Computed values

Q: What does DFT-r2SCAN give for orthorhombic V9Ca4C19 [Cmmm, orthorhombic]?
A: The E_f is -0.3 eV atom⁻¹.

Q: What does r²SCAN+rVV10 give for α-PtO2 [P-3m1, trigonal]?
A: The E_f is -0.6 eV atom⁻¹.
Experimentally, PtO2 (phase not stated) has a formation enthalpy of -133.98 kJ/mol (298 K).

Q: What does DFT-r2SCAN give for TiPt2 [Immm]?
A: The E_f is -0.9 eV atom⁻¹.

Q: What does HSE06+D3 give for monoclinic TaB17N18 [Cm, monoclinic]?
A: The E_f is -1.2 eV atom⁻¹.

Q: What does DFT-r2SCAN give for rhombohedral TiBaO3?
A: The E_f is -3.4 eV atom⁻¹.
In experiments on TiBaO3 (P4mm), the formation enthalpy is -1659.8 kJ/mol (298 K).

Task: estimate the DFT-r2SCAN result for rocksalt ZrC [Fm-3m, cubic].
Answer: E_f -1.0 eV atom⁻¹
As measured, ZrC (Fm-3m) has a formation enthalpy of -207.1 kJ/mol (298 K).

Q: What does DFT-r2SCAN give for Cu4Al3Te7 [Imm2]?
A: The E_f is -0.4 eV atom⁻¹.

Task: estimate the r²SCANh result for TiSi15C16 [P3m1].
Answer: E_f -0.3 eV atom⁻¹

Task: estimate the r²SCAN+rVV10 result for α-Sn [Fd-3m].
Answer: E_f 0.0 eV atom⁻¹
In the lab, it shows a formation enthalpy of -2.1 kJ/mol (grey, relative to white Sn).

Task: estimate the DFT-PBEsol result for cubic Sr2Sb2O7 [Fd-3m, cubic].
Answer: E_f -2.1 eV atom⁻¹

Q: What does DFT-r2SCAN give for hexagonal GaY3N2 [P63/mmc, hexagonal]?
A: The E_f is -1.4 eV atom⁻¹.

Task: estimate the DFT-r2SCAN result for cubic InCoSc2 [Fm-3m, cubic].
Answer: E_f -0.4 eV atom⁻¹

Task: estimate the DFT-r2SCAN result for tetragonal Al2BeGeAs4 [I-42m, tetragonal].
Answer: E_f -0.4 eV atom⁻¹

Task: estimate the HSEsol result for Tl2Mg7Hg7Cd16S32 [P-42m].
Answer: E_f -0.8 eV atom⁻¹

Task: estimate the DFT-HSE06 result for Cu3P [Pm-3m].
Answer: E_f 0.1 eV atom⁻¹
As measured, Cu3P (P63cm) has a formation enthalpy of -152.3 kJ/mol (298 K).

Task: estimate the DFT-r2SCAN result for LaPd3Se4 [Pm-3n].
Answer: E_f -1.0 eV atom⁻¹